DFT results

We ran r2SCAN on Li16Tl15Zn16CrS32 in P1 and found that its crystal density is 5.27 g/cm^3, its energy relative to the most stable decomposition products is 64 meV atom⁻¹ and its cohesion energy is 3.15 eV atom⁻¹. When Rb2AuCd in Cmcm is calculated with r²SCAN+rVV10, the crystal density is 5.45 g/cm^3, the energy relative to the most stable decomposition products is 37 meV atom⁻¹, the cohesion energy is 1.83 eV atom⁻¹ and the N(EF) is 0.43 per eV per atom. When spinel HgCr2S4 is calculated with r2SCAN, the maximum atomic magnetic moment μ_max is 2.80 μB, the μ0M is 0.51 T and the ferromagnetic stabilization energy relative to the lowest competing magnetic order is 12 meV per magnetic atom. Measurements on it find an ordered moment of 2.7 μB (for Cr, 1.5 K, neutron powder diffraction) and a saturation moment per atom of 0.8571 μB (2 K, SQUID magnetometry). We ran HSE06 on AgBi5Nb4O18 in Cm and found that its theoretical direct gap Eg^dir is 4.03 eV, its theoretical SOC-corrected band gap is 3.50 eV, its crystal density is 7.78 g/cm^3 and its energy relative to the most stable decomposition products is 16 meV atom⁻¹. We ran the study of a molecule's splitting in DFT (r²SCAN, on a path from the gas that only a learned potential relaxed) on LaCoNi4(110) in Cmmm (remark: on the LaNi side of (110)) and found that its DFT-r2SCAN reaction barrier for H2S dissociation starting from the free molecule and clean surface is 0.00 eV. We ran r2SCAN on the (10-12) surface of EuIn2 in P63/mmc and found that its vacuum work function is 3.5 eV. We ran r2SCAN on LaCd3As3 in Ama2 and found that its enthalpy of formation is -0.7 eV atom⁻¹. When Zn2Ti3O8 in P63mc is calculated with r²SCANh, the magnetic moment is 0.0 Bohr magnetons per atom. When Sc2HfN2 in R-3m is calculated with r2SCAN, the volume per atom is 14 Å³ per atom. We ran HSE06 on Cd2ZnS3 in Cmc21 and found that its theoretical bandgap is 2.5 eV. We ran r²SCAN+rVV10 on Mg2CdZnSe4 in I-42m and found that its hydrogenic donor ionization energy ED is 39.1 meV, its orbit radius of a donor electron in the hydrogenic model is 23.0 angstrom and its effective static dielectric constant seen by a point charge is 8.0. When gallium on the titanium site in Sc2TiO5 in Cmc21 is calculated with the study of a defect in HSE06 (with r²SCAN's lattice and size correction), the donor ionisation energy EC − ED calculated with HSE06 is 3.85 eV, the HSE06 defect acceptor level above the VBM is 1.23 eV and the ionisation energy of the defect's deepest level with respect to the nearer band edge (HSE06) is 1.23 eV. When Ag2BeSiTe4 in I-4 is calculated with the study of doping limits (r²SCAN, against HSE06's band edges), the n-type dopability limit below the conduction-band minimum (CBM) is 0.96 eV, the p-type doping limit above the VBM is -0.12 eV and the lower of the n-type and p-type doping limits is -0.12 eV. We ran DD-r²SCANH with spin-orbit coupling on CuGaOS in P21/c and found that its minimum direct energy gap less the fundamental gap with the dielectric-dependent hybrid DD-r²SCANH is 0.00 eV. When Ba4YCuW2O12 in P4/mmm is calculated with r2SCAN, the formation energy of a surface O vacancy is 3.49 eV. We ran r²SCAN+rVV10 on CuGeAsTe in I212121 and found that its crystal density is 5.86 g/cm^3, its energy relative to the most stable decomposition products is 43 meV atom⁻¹ and its cohesion energy is 3.48 eV atom⁻¹.